DFT results

[PBE+D3(BJ)] InAuI₄ (space group C2/m), at 1 GPa (remark: doubtful: the gap is so narrow that the bands may be crossed or inverted): calculated energy gap = 0.06 eV
[LDA] Sn₂AlMn₂In (space group P4mm), spins alternating (001) planes: calculated energy gap = 0.00 eV
[PBEsol] AlCo3 (space group P-6m2), at 20 GPa: calculated energy gap = 0.00 eV
[PBE+D3] AgNaClBr (space group R3m): calculated energy gap = 2.47 eV
[HSE06] 1T-hafnium disulfide: calculated energy gap = 1.63 eV [experiment: band gap 2.02 eV (300 K, transmittance and thermoreflectance)]
[B3LYP] Sc₂AsPO₈ (space group I4̄m2): calculated energy gap = 6.48 eV
[GW (G₀W₀@PBE)] ordered KCl₀.₅Br₀.₅ (space group R3̄m): calculated energy gap = 7.20 eV
[LDA] GeSc₄Te₇ (space group P3̄m1): calculated energy gap = 0.35 eV
[r2SCAN] Sr2PbTiO6 (space group Amm2): calculated energy gap = 1.26 eV
[rev-vdW-DF2] AsMnO₃ (space group I4mm): calculated energy gap = 0.00 eV
[PBEsol] Ti3Pt3Ge2Si (space group P3m1), +1% biaxial strain in the (0001) plane: calculated energy gap = 0.84 eV
[PBE] GeSb₂Se₂Te₂, two-dimensional (2D) nanosheet, +1.2% biaxial strain in its plane: calculated energy gap = 0.25 eV
[r2SCAN] GaAl2P3 (space group P3m1), -1% biaxial strain in the (11-20) plane: calculated energy gap = 1.74 eV
[HSE06] ordered CsCl₀.₅Br₀.₅ (space group P4/mmm), +3.6% biaxial strain in the (001) plane: calculated energy gap = 5.72 eV
[PBE] Hf₂SrBaO₆ (space group P4/mmm), -0.8% biaxial strain in the (001) plane: calculated energy gap = 3.65 eV
[HSE06@PBE] WZn₄O₇ (space group F4̄3m), +2% biaxial strain in the (111) plane: calculated energy gap = 4.55 eV
[HSEsol] AlIn₄N₃Sb₂ (space group Cm): calculated energy gap = 0.00 eV
[PBEsol+SOC] GeBi₂Te₄, two-dimensional (2D) nanosheet: calculated energy gap = 0.00 eV
[PBEsol] Nb₅HfCN₅ (space group P3m1), at 8 GPa: calculated energy gap = 0.00 eV
[HSE06@PBE] Zr₂N₂O (space group I4/mmm): calculated energy gap = 2.93 eV
[HSE06@PBE] wurtzite GaAs (space group P63mc): calculated energy gap = 1.26 eV [experiment: GaAs (phase not stated): band gap 1.43 eV (low-temperature grown)]
[PBEsol] ordered W₀.₅Mo₀.₅O₃ (space group P4cc), at 2.5 GPa: calculated energy gap = 0.84 eV
[PBE+D3(BJ)] ordered W₀.₅Mo₀.₅S₂ (space group R3m), +1.5% uniaxial strain along [1-100]: calculated energy gap = 0.79 eV [experiment: W0.5Mo0.5S2 (R3m): optical gap 1.87 eV (nanostructure, 1 layer, 295 K, reflectance contrast)]
[PBE0@PBE] zinc-blende aluminum nitride: calculated energy gap = 5.24 eV [experiment: band gap 5.34 eV (zincblende)]
[HSE06@PBE] cubic perovskite cesium cadmium fluoride, +2% biaxial strain in the (001) plane: calculated energy gap = 5.13 eV
[GFN1-xTB (tight binding)] GeTi₃O₈ (space group P312), -1.5% uniaxial strain along [0001]: calculated energy gap = 3.21 eV
[PBE+D3(BJ)] PtSnS₂Se₂ (space group Pm), +1.5% biaxial strain in the (001) plane: calculated energy gap = 0.00 eV
[HSE06] HfTi2SiO8 (space group C2/m): calculated energy gap = 3.37 eV
[HSE06@PBE] GaInO₃ (space group R3̄), +2.4% biaxial strain in the (0001) plane: calculated energy gap = 2.59 eV [experiment: unstrained GaInO3 (β-Ga2O3 type, C2/m): band gap 3.3 eV (approximate)]
[mBJ] Li2SrSiO4 (space group P3121): calculated energy gap = 7.20 eV
[GW (G₀W₀@PBE)] cubic cesium lead chloride: calculated energy gap = 3.53 eV
[LDA] BaO (space group P4/nmm): calculated energy gap = 3.39 eV [experiment: BaO (Fm-3m): band gap 3.8 eV]